First-principles data

Within r2SCAN0, K2NiF4-type Ca2GeO4 (remark: without LO-TO splitting) is found to have an ω_max(Γ) of 760 cm-1.
Within r2SCAN+U, orthorhombic Sr2MnTiO5 [Ima2] (remark: without LO-TO splitting) is found to have an ω_max(Γ) of 777 cm-1.
tetragonal MgBeSi2As4 [I-4] was studied in r2SCANh (remark: without LO-TO splitting), where its ω_max(Γ) equals 482 cm-1.
Within r²SCAN, rhombohedral Mg2GaSbO6 [R3] (remark: without LO-TO splitting) is found to have an ω_max(Γ) of 693 cm-1.
trigonal Ba3CdNb2O9 [P-3m1] was studied in r²SCAN (remark: without LO-TO splitting), where its ω_max(Γ) equals 816 cm-1.
Within r²SCAN, orthorhombic Ag2GeO3 [P212121] (remark: without LO-TO splitting) is found to have an ω_max(Γ) of 797 cm-1.
Within r2SCAN+rVV10, In2GeTe6 [C2/c] (remark: without LO-TO splitting) is found to have an ω_max(Γ) of 239 cm-1.
tetragonal BaCdSbF [P4/nmm] was studied in HSEsol (remark: without LO-TO splitting), where its ω_max(Γ) equals 234 cm-1.
Within r²SCAN, gamma-Y2Si2O7 (remark: without LO-TO splitting) is found to have an ω_max(Γ) of 1126 cm-1.
monoclinic Fe3CrV4O16 [P2/m] was studied in r2SCAN+U (remark: without LO-TO splitting), where its ω_max(Γ) equals 995 cm-1.
MgAl2O4 spinel was studied in HSE06 (remark: without LO-TO splitting), where its ω_max(Γ) equals 774 cm-1. Experimentally, it has a highest zone-centre phonon of 768 cm⁻¹ (cubic spinel, single crystal, confocal Raman).
Within r2SCAN+rVV10, tetragonal Ca2LaAgF8 [I4/mmm] (remark: without LO-TO splitting) is found to have an ω_max(Γ) of 426 cm-1.
tetragonal MnInAlS4 [I-4] was studied in r²SCAN (remark: without LO-TO splitting), where its ω_max(Γ) equals 430 cm-1.
orthorhombic Li5ReN4 [Pmmn] was studied in r2SCANh (remark: without LO-TO splitting), where its ω_max(Γ) equals 983 cm-1.
Within r2SCANh, monoclinic Li5TaO5 [C2/m] (remark: without LO-TO splitting) is found to have an ω_max(Γ) of 767 cm-1.
tetragonal SrAu2O4 [I41/a] was studied in r2SCAN0 (remark: without LO-TO splitting), where its ω_max(Γ) equals 689 cm-1.